With r2SCAN, we obtain for orthorhombic TiGeSi2O8 (Immm) (+0.8% biaxial strain in the (001) plane) (remark: without LO-TO splitting) a highest zone-center phonon of 899 cm⁻¹.
Calculations on Li2LaGaO4 (I-42m) (on the lattice of Li2LaAlO4) with HSEsol (remark: without LO-TO splitting) yield a highest zone-center phonon of 661 cm⁻¹.
With PBEsol, we obtain for rhombohedral InAl4P3As2 (R3m) (at 1.5 GPa) (remark: without LO-TO splitting) a highest zone-center phonon of 463 cm⁻¹.
Calculations on orthorhombic InAl2PAs2 (Immm) with LDA (remark: without LO-TO splitting) yield a highest zone-center phonon of 290 cm⁻¹.
With HISS, we obtain for tetragonal TaRh2Ga (I4/mmm) (remark: without LO-TO splitting) a highest zone-center phonon of 244 cm⁻¹.
With HISS, we obtain for cubic Sn6SiO8 (F-43m) (at 7.5 GPa) (remark: without LO-TO splitting) a highest zone-center phonon of 939 cm⁻¹.
As measured, unstrained ZnTe (zinc blende, F-43m) has a highest zone-centre phonon of 177 cm⁻¹ (single crystal, 300 K, off-resonance Raman). With r2SCAN, we obtain for wurtzite ZnTe (P63mc) (+2.4% biaxial strain in the (10-10) plane, other dimensions held) (remark: without LO-TO splitting) a highest zone-center phonon of 166 cm⁻¹.
With r2SCAN, we obtain for rhombohedral Pb3SnS4 (R-3m) (at 8 GPa) (remark: without LO-TO splitting) a highest zone-center phonon of 267 cm⁻¹.